Calculated properties

Q: What does SevenNet-l3i5+D3(BJ) (machine-learned potential) give for InGa₂P₃ [P6₃mc, no. 186]?
A: The E_form is -0.29 eV per atom.

Q: What does DFT-PBE give for MgAs₂O₆ [P4₂/mnm, no. 136] (remark: doubtful: it includes the strain energy of another functional's geometry)?
A: The E_form is -1.30 eV per atom.

Q: What does DFT (LDA) give for ZnGeN₂ [R3̄m, no. 166] (remark: doubtful: it includes the strain energy of another functional's geometry)?
A: The E_form is -0.10 eV per atom.

Q: What does DFT (LDA) give for YTaO₄ [P4̄m2, no. 115] (remark: doubtful: it includes the strain energy of another functional's geometry)?
A: The E_form is -3.50 eV per atom.
As measured, YTaO4 (M' monoclinic, P2/c) has a formation enthalpy of -2067 kJ/mol (powder, 298 K, oxide melt solution calorimetry with literature oxide enthalpies).

Q: What does revPBE give for B2 IrAl [Pm3̄m, no. 221]?
A: The E_form is -0.92 eV per atom.
Experimentally, it has a formation enthalpy of -185.5 kJ/mol (powder, direct synthesis calorimetry).

Task: estimate the optB88-vdW result for Sn5C3 [Cm].
Answer: E_form 1.01 eV per atom

Q: What does DFT-PBEsol give for Zn3Au3GaSb [R3m]?
A: The E_form is -0.01 eV per atom.

Task: estimate the DFT-PBEsol result for ordered Cd₀.₇₅Hg₀.₂₅S₀.₇₅Se₀.₂₅ [P3m1, no. 156].
Answer: E_form -0.52 eV per atom

Q: What does optB86b-vdW give for ordered SnS₀.₅Se₀.₅ [P4/nmm, no. 129] (remark: doubtful: it includes the strain energy of another functional's geometry)?
A: The E_form is -0.50 eV per atom.

Q: What does DFT-PBEsol give for La2Si2O7 [Fd-3m]?
A: The E_form is -3.02 eV per atom.

Q: What does r2SCAN+rVV10 give for AlB₃N₄ [P6̄m2, no. 187] (remark: doubtful: it includes the strain energy of another functional's geometry)?
A: The E_form is -0.76 eV per atom.

Task: estimate the DFT (LDA) result for PbSnO2 [P4mm] (remark: doubtful: it includes the strain energy of another functional's geometry).
Answer: E_form -1.38 eV per atom